Within MACE-MPA-0 (machine-learned potential), TiHf2TaO8 (C222, No. 21) (remark: not the ground state) is found to have a Voigt–Reuss–Hill shear modulus of 41.99 GPa, a modulus of elasticity (Hill average) of 115.6 GPa, a ν_H of 0.377, a longitudinal sound speed in the polycrystalline material of 5.367 km s⁻¹, a v_t (polycrystal) of 2.388 km s⁻¹ and a Θ_D (elastic) of 337.6 K.
NiSeO4 (Cmcm, No. 63) was studied in PBEsol+SOC (remark: not the ground state), where its net magnetization equals 0.33 μB per atom.
Pb3SrTa2Se9 (P-3m1, No. 164) was studied in M06-2X, where its theoretical electronic band gap equals 3.25 eV.
Within PBEsol, Fe2PbSi (P4/mmm) is found to have an enthalpy of formation of 0.15 eV atom⁻¹.
Within PBEsol, tetragonal WO3 (P4/ncc, No. 130) is found to have an average nearest-neighbor distance of 1.837 Å, a shortest W nearest-neighbour distance of 1.772 Å and a longest W bond length in the first coordination shell of 2.142 Å.
ErSeBr (Pmmn) (on the lattice of ErSeI) was studied in rVV10 (remark: doubtful: the gap is so narrow that the bands may be crossed or inverted), where its theoretical electronic band gap equals 0.10 eV.
Y2AuCu (Fm-3m, No. 225) was studied in PET-MAD-S 1.6 (machine-learned potential), where its compression modulus equals 79 GPa.
Within r2SCAN+SOC, PuIn2 (P6/mmm, No. 191) (remark: not the ground state) is found to have a net magnetization of 1.86 μB per atom.
CoNiRu (P3m1, No. 156) was studied in PBEsol, where its net magnetization equals 0.59 μB per atom.
Within PBEsol, CrZn (P4/nmm) (spins parallel) is found to have a maximum spin magnetic moment on a single atom of 0.000 μB and a mean density of states in a window of roughly ±0.4 eV centred on E_F of 0.691 states/eV per atom.
Nb2Pt3S4Se6 (P3m1) was studied in r2SCAN+D3(BJ), where its mean density of states in a window of roughly ±0.4 eV centred on E_F equals 0.341 states/eV per atom.
Within HSE06+D3, C13H12Cl2N2OZn (P-1, No. 2) (2 GPa) is found to have a V/N of 10.1 Å^3/atom. Experimentally, C13H12Cl2N2OZn (P-1) at ambient pressure has a volume of 11.85 Å³/atom (293 K, diffraction).
ZrPt5Cu2 (I4/mmm) was studied in EAM (force field) (remark: without LO-TO splitting), where its maximum zone-center phonon frequency (no LO-TO splitting) equals 213 cm-1.
Within HSE06, Ti4TaCrC4 (P3m1, No. 156) is found to have a net magnetization of 0.27 μB per atom.
Sc2GaAlN4 (I-4, No. 82) (-3% [110] uniaxial strain) was studied in HSE06, where its theoretical electronic band gap equals 3.96 eV.
Within HSE06+D3, C3ClBrTe3 (P2_1/c, No. 14) (4 GPa) is found to have a V/N of 22.2 Å^3/atom.
Within r²SCAN, Ba3Mg2Cu2As4 (P-3m1, No. 164) (-1% [11-20] uniaxial strain) is found to have an energy difference ΔE with respect to the unstrained lattice of 0.806 meV atom⁻¹ and a uniaxial stress (tension positive) of -0.939 GPa.
Mg2Hg2ZnTe5 (I-4m2, No. 119) (under biaxial strain of -1% in the (001) plane) was studied in vdW-DF-C09, where its electron band mass equals 0.07 m_0.
Within rev-vdW-DF2, MgHg2ZnO4 (Pmm2, No. 25) is found to have a mean density of states in a window of roughly ±0.2 eV centred on E_F of 0.131 states/eV per atom.
Within HSE06, Zr2TaGe6 (C222, No. 21) is found to have a V/N of 17.2 Å^3/atom.
Within PBEsol, RuFeCu4 (Pmmm, No. 47) is found to have a mean density of states in a window of roughly ±0.2 eV centred on E_F of 0.802 states/eV per atom, a spin polarisation near the Fermi level of -38.32 %, a maximum spin magnetic moment on a single atom of 2.638 μB and an orbital moment m_orb of the most strongly magnetic element of 0.064 μB.
K2ZrPoO6 (Fm-3m, No. 225) was studied in PET-MAD-S 1.6 (machine-learned potential), where its longitudinal sound speed in the polycrystalline material equals 7.075 km s⁻¹, its v_t (polycrystal) equals 4.162 km s⁻¹ and its Θ_D (elastic) equals 569.0 K.
Al6GaP4As3 (R3m, No. 160) (+1.6% biaxial strain in (0001), no Poisson relaxation) was studied in HSE06, where its average nearest-neighbor distance equals 2.409 Å, its shortest As nearest-neighbour distance equals 2.453 Å and its longest As bond length in the first coordination shell equals 2.469 Å.
hcp Ru (P63/mmc) was studied in LDA, where its mean density of states in a window of roughly ±0.2 eV centred on E_F equals 0.776 states/eV per atom and its Fermi-surface average of v_F equals 6.716 10⁵ m/s.
MgFePdPt (Pmma) (Pmma order with 100% unlike pairs) was studied in TM, where its theoretical electronic band gap equals 0.00 eV.
Within PBEsol, Ba2ScS4 (I4/mmm, No. 139) (remark: doubtful: the average over energy may be far from the value at the Fermi level itself, and can even change the other way) is found to have a mean density of states in a window of roughly ±0.2 eV centred on E_F of 1.030 states/eV per atom.
Ba2SnTe3 (C2/c, No. 15) was studied in PET-MAD-S 1.6 (machine-learned potential), where its V/N equals 40.5 Å^3/atom.
Within PBEsol+DMFT, ZrW2MoSi4 (C2/m) is found to have a largest screened d-shell local moment in the paramagnetic phase of 0.176 μB, a highest instantaneous on-site magnetic moment of the d electrons of 1.738 μB and a quasiparticle mass enhancement factor m*/m_b of 1.063.
Within r²SCAN, FePdSb (P4/nmm, No. 129) (moments alternating up-down-up-down) (remark: doubtful) is found to have an energy relative to the FM-initialized state of 305.7 meV per Fe atom.
Ag2Ga2STe3 (P1) (P1 order with 58% unlike pairs) was studied in PBEsol, where its total energy with respect to the C2-ordered phase equals 46.12 meV atom⁻¹.
Within Stillinger-Weber (force field), Cd2Hg2ZnSe5 (I-4m2, No. 119) (under uniaxial strain of +2% in the [001] direction, other dimensions fixed) is found to have an energy difference ΔE with respect to the unstrained lattice of 2.650 meV atom⁻¹ and a uniaxial stress (tension positive) of 1.574 GPa.
TiMnTe4 (P-3m1, No. 164) was studied in BEEF-vdW, where its net magnetization equals 0.50 μB per atom.